[GGA-PBEsol] Ta2YLaO8 in C2, #5, neutral point defect V_Ta (site 1 of 2), 24 atoms/cell: M_tot per cell = 5 μ_B, highest spin moment of any atom = 0.879 μ_B
[r²SCAN] NbZr2CN2 (010) in Imm2, #44, 4.5 Å thick film: mean nearest-neighbour (NN) spacing = 2.169 Å, slab thickness between the outermost nuclei = 2.327 Å, separation of the closest pair of atoms = 2.085 Å
[GGA-PBEsol] rutile titanium dioxide, point defect Sb_Ti, substitution level 1/8: a = 4.618 Å, c = 2.976 Å, average bond length at the dopant site (6 nearest neighbors) = 2.003 Å, atomic volume change ΔΩ/Ω_0 = 2.196 %
[GGA-PBE] Ni3OsB4 in Pm, #6: electronic density of states near the Fermi level (within about 0.4 eV) = 0.370 states/eV per atom
[GGA-PBE] nickel monoaluminide (10-10) in R-3m, #166, 5.5 Å thick film: E_vac − E_F = 4.45 eV; vs lab value: NiAl (Pm-3m): work function = 4.8 eV (single crystal, (110) face)
[LDA] ZrSSe in C2/m, #12, free-standing 2D crystal, 1 ML: ionization energy = 6.09 eV
[LDA+SOC] TiSi, (100) film, about 11 Å thick, with Zr for the outermost Ti (remark: doubtful): electronic density of states near the Fermi level (within about 0.2 eV) = 0.604 states/eV per atom
[GGA-PBEsol] spinel zinc gallate, neutral point defect V_O, 28 atoms/cell: average nearest-neighbor outward relaxation at the defect site = -0.097 Å, max. displacement of host atoms = 0.328 Å
[HSE06@PBE] MoW3O12 in Pmm2, #25, neutral point defect H_i, 32 atoms/cell (remark: doubtful: the cells may differ in a second way, such as a distortion that only some of them made, so their differences needn't come from the stated change): theoretical maximum gap around the Fermi energy = 1.689 eV, theoretical energy of the lowest unoccupied state relative to the highest occupied state = 1.689 eV
[GGA-PBE] WSi2, (001) film, about 12 Å thick: E_vac − E_F = 4.50 eV
[GGA-PBE] GaIn4Sb5 in R3m, #160: elastic stiffness c44 = 18.28 GPa
[MACE-MPA-0 (machine-learned potential)] FeMnV2 in P4/mmm, #123: enthalpy of formation = -0.24 eV/atom